r²SCAN gives KBi2CuS4 (Cmc2_1) a bulk modulus of 30 GPa.
r²SCAN+U predicts that Ba2CeMnO5 (Pnma) has a largest atomic moment of 3.86 μB, a magnetisation of 0.00 T and a lead of parallel spins over the best other order of -56 meV per magnetic atom.
r²SCAN gives a D019 Co3Pt(0001) slab (P6_3/mmc) a work function of 4.91 eV.
Measurements on LiTaO3 (R3c) find a volume of 10.57 Å³/atom (293 K, diffraction). r²SCAN+U gives ferroelectric lithium metatantalate a volume of 10.5 Å³ per atom.
PBEsol+DMFT at 600 K with a fixed double counting gives Mn4Co8GaSi3 (R-3m) a magnetic ions' share of the states at the poorer edge of the gap by DMFT, taken as 0 if there is no gap or a wide band sets it of 0.00 % and a mean lasting moment of the Mn atoms by DMFT of 3.31 μB.
HSE gives monticellite (CaMgSiO4) (Pnma) a calculated band gap of 6.53 eV.
r²SCAN gives CaBeO2 (I-42d) a shear modulus of 56 GPa and a Young's modulus of 149 GPa.
r²SCAN predicts that CsY2CuSe4 (Cmcm) has a shear modulus of 28 GPa and a Young's modulus of 70 GPa.
r²SCAN+rVV10 predicts that the (001) surface of MgB3O3(OH)5·5H2O (P-1) has a surface energy of 0.34 J/m².
r²SCAN gives CoNi (P-6m2) a calculated band gap of 0.00 eV.
r²SCAN predicts that BaCaF4 (Cmc2_1) has a shear modulus of 20 GPa and a Young's modulus of 53 GPa.
r²SCAN+rVV10 gives AgMg2InTe4 (I-42m) a bulk modulus of 41 GPa.
r²SCAN predicts that Cd2ZnS3 (Imm2) has a shear modulus of 22 GPa and a Young's modulus of 59 GPa.
r²SCAN gives Y2MnAl3 (R-3m) a largest atomic moment of 3.73 μB, a magnetisation of 0.34 T, a size of the spin polarisation at Fermi level of 35 % and a lead of parallel spins over the best other order of 7 meV per magnetic atom.
r²SCAN predicts that CaCoC2 (Amm2) has a volume of 12.6 Å³ per atom.
r²SCAN gives the (010) surface of AgCu2PS4 (Pmn21) an ionization energy of 5.34 eV.